Within PBE+U, LiCaCrF6 [P-31c] is found to have an atomic volume of 12.8 Å³ per atom.

Within rSCAN, rokühnite (H4FeO2Cl2) (remark: doubtful: it relaxed to a cell whose proportions differ from the given one's by over 8%) is found to have an atomic volume of 11.9 Å³ per atom. In experiments on it, the volume is 12.57 Å³/atom (diffraction).

Within DFT-PBEsol, orthorhombic PtIr7 [Cmmm, orthorhombic] is found to have an atomic volume of 14.2 Å³ per atom.

Zn3P2O8 [C2/c] (+1.6% uniaxial strain along [010]) was studied in PET-OMat-S (machine-learned potential), where its atomic volume equals 13.8 Å³ per atom. In experiments on unstrained Zn3P2O8 (C2/c), the volume is 12.80 Å³/atom (diffraction).

monoclinic Al3GaMg2O8 [Cm, monoclinic] (+2.4% uniaxial strain along [010]) was studied in DFT-PBEsol, where its atomic volume equals 10.1 Å³ per atom.

WC-type NbN [P-6m2] was studied in PW91, where its atomic volume equals 10.9 Å³ per atom. Measurements on NbN (P-6m2) find a volume of 10.44 Å³/atom (diffraction).

Within DFT (LDA), trigonal Nb4CN3 [P3m1, trigonal] (P3m1 order with 12% unlike pairs) is found to have an atomic volume of 10.7 Å³ per atom.

rhombohedral Zn2Cd5SSe6 [R3m, rhombohedral] (+4.5% biaxial strain in the (10-10) plane) was studied in DFT-PBEsol, where its atomic volume equals 27.0 Å³ per atom.

Within MACE-MPA-0 (machine-learned potential), orthorhombic NiTiSi2 [Pmn21, orthorhombic] is found to have an atomic volume of 12.9 Å³ per atom.

Within rVV10, TiSi3C3Sn [P3m1] is found to have an atomic volume of 13.7 Å³ per atom.

Within DFT-PBEsol, tetragonal SnZnAu2Te4 [I-42m, tetragonal] is found to have an atomic volume of 30.9 Å³ per atom.

Fe5Rh4Ni [P4/m] was studied in MACE-MPA-0 (machine-learned potential), where its atomic volume equals 13.3 Å³ per atom.

Within MACE-MPA-0 (machine-learned potential), monoclinic Mn2P2O7 [C2/m, monoclinic] (started as C2/m) is found to have an atomic volume of 12.0 Å³ per atom. Experiment gives it a volume of 11.45 Å³/atom (diffraction).

Within PET-OMat-S (machine-learned potential), tetragonal Au2Sc [I4/mmm, tetragonal] is found to have an atomic volume of 18.7 Å³ per atom.

Within DFT-PBEsol, orthorhombic In6P5As [C222, orthorhombic] is found to have an atomic volume of 25.8 Å³ per atom.

Within PBE+D3(BJ), trigonal WTaSe2Te2 [P3m1, trigonal] is found to have an atomic volume of 22.6 Å³ per atom.

monoclinic WNb3O8 [P2/m, monoclinic] (at 5 GPa) was studied in MACE-MPA-0 (machine-learned potential), where its atomic volume equals 12.1 Å³ per atom.

trigonal PtTa4C4Sn [P3m1, trigonal] was studied in MACE-MPA-0 (machine-learned potential), where its atomic volume equals 15.7 Å³ per atom.

monoclinic Mo2TiNbSi8 [Pm, monoclinic] was studied in DFT-PBEsol, where its atomic volume equals 13.9 Å³ per atom.

tetragonal NbBiSr2O6 [P4/mmm, tetragonal] was studied in SevenNet-0 (machine-learned potential), where its atomic volume equals 15.6 Å³ per atom.

Within PBE+D3, rhombohedral Ga3AlO6 [R3, rhombohedral] (+2% biaxial strain in the (0001) plane) is found to have an atomic volume of 9.9 Å³ per atom.

orthorhombic HgMg3O4 [Cmmm, orthorhombic] (-0.75% biaxial strain in the (100) plane) was studied in DFT-PBE, where its atomic volume equals 11.0 Å³ per atom.

rhombohedral BiNaO3 [R-3c, rhombohedral] was studied in DFT-r2SCAN, where its atomic volume equals 13.2 Å³ per atom. In experiments on BiNaO3 (R-3), the volume is 14.30 Å³/atom (diffraction).

Within CHGNet 0.3.0 (machine-learned potential), hexagonal WN [P-6m2, hexagonal] (+2% biaxial strain in the (0001) plane) is found to have an atomic volume of 10.5 Å³ per atom. In the lab, unstrained WN (P-6m2) shows a volume of 10.23 Å³/atom (diffraction).